Computed values

With TASK, we obtain for MoSSe (space group P63mc) an electron effective mass of 0.57 m_e.

With HSE06@PBE, we obtain for NaLiMg2F6 (space group Amm2) (-2% biaxial strain in the (100) plane) a calculated band gap of 9.69 eV.

Calculations on ZnSbBiS (space group P4/nmm) (at 3 GPa) with r²SCAN yield a volume of 23.2 Å³/atom.

Calculations on Hg2AsI (space group R3m) with PBE+D3(BJ) yield a formation energy of -0.12 eV/atom.

With PBE+D3(BJ), we obtain for gamma-InSe (space group R3m) (+3% uniaxial strain along [0001], other dimensions held) an energy relative to the unstrained cell of 2.395 meV/atom and a uniaxial stress, positive in tension of 0.801 GPa.

Calculations on ordered In0.4Ga0.4Al0.2N (space group Imm2) (+2% biaxial strain in the (001) plane) with LDA yield a hole mass (harmonic mean over directions) of 0.270 m_e.

Calculations on L12-ordered Fe3Pt (at 6 GPa) with PBE yield a lowest optical phonon at the zone centre (negative if imaginary) of 138.2 cm⁻¹.

Calculations on NiAs-type MoN (space group P63/mmc) (+1.5% uniaxial strain along [11-20]) with PBEsol yield a calculated band gap of 0.00 eV. Experiment gives unstrained MoN (hexagonal, ordered, P63mc) a band gap of 0 eV (a metal, no gap).

Calculations on CsCl-type RuAl with PBEsol yield a density of 8.062 g/cm³, a mean distance to the nearest neighbour of 2.578 Å, a lattice constant a of 2.977 Å and a mean distance from the Ru site to its 8 nearest neighbours of 2.578 Å. In the lab, RuAl (Pm-3m) shows a density of 7.95 g/cm³ (B2) and a = 2.992 Å (diffraction).

Calculations on ordered Ge0.75Si0.25O2 (space group P2/m) (+0.8% biaxial strain in the (010) plane) with PBEsol yield a longest distance from O to its first shell of neighbours of 1.947 Å and a strain normal to the (010) plane of -0.471 %.

With LAK, we obtain for a sheet of LiBr (remark: doubtful) a lowest optical phonon at the zone centre (negative if imaginary) of 101.0 cm⁻¹.

Calculations on In4AlGaN3P3 (space group P3m1) with PW91 yield a density of states within about 0.4 eV of the Fermi level of 0.081 states/eV per atom.